DFT results

## K2ScInO4 (P2/m), S substituting for O (next to 2 In and 1 Sc), 1 in 16
r²SCAN0 results
computed largest E_g near the Fermi energy: 5.272 eV
computed energy separation between the highest filled and lowest empty states: 5.272 eV

## AlMgZnSbO6 (R3, no. 146)
PBEsol results
bulk modulus K: 194 GPa

## TlAlPo2 (I4/mcm, no. 140)
r2SCAN results
enthalpy of formation: -0.37 eV/atom

## CaYB2O6 (R-3, no. 148)
MVS results
average DOS within approximately ±0.4 eV of the Fermi level: 0.511 states/eV per atom

## HfTiTa2Ge2 (hafnium titanium tantalum germanide) (I4mm, no. 107), (100) surface, 5.7 Å thick
r²SCAN+SOC results
remark: doubtful: it includes the strain energy of another functional's geometry
E_surf: 2.40 J/m2

## copper(II) metasilicate (Pmma, no. 51), P incorporated on the O sublattice (2-fold site), site fraction 1/18
HSE06+D3(BJ) results
remark: not the ground state; doubtful
computed largest E_g near the Fermi energy: 1.466 eV
measured: undoped CuSiO3 (dehydrated dioptase, R-3): band gap 3.52 eV (powder, 300 K, UV-VIS reflectance)

## La3AuAg3 intermetallic (Imm2, no. 44)
PBEsol results
bulk modulus K: 54 GPa

## Ta4Ru5Zn intermetallic (P4/mmm, no. 123), (110) surface, 8.9 Å thick
HSE06 results
remark: doubtful: it includes the strain energy of another functional's geometry
E_surf: 2.25 J/m2

## Sc2Ti2Sn2O (scandium titanium tin oxide) (I4/mmm, no. 139), (100) surface, 4.1 Å thick
r2SCAN results
vacuum work function: 3.44 eV

## Y6GeTe3Se2 (C2/m), (010) surface, 12.4 Å film
r²SCAN+SOC results
remark: doubtful: it includes the strain energy of another functional's geometry
E_surf: 0.82 J/m2

## LaPt4Zn intermetallic (F-43m, no. 216), Ag incorporated on the Pt sublattice, site fraction 1/16
HSE06 results
remark: doubtful: this method may have relaxed the cell to another structure than the given one
average DOS within approximately ±0.4 eV of the Fermi level: 0.278 states/eV per atom

## PdAuCuSn2 (P3m1), (11-20) surface, 8.8 Å film
N12 results
computed energy gap: 0.00 eV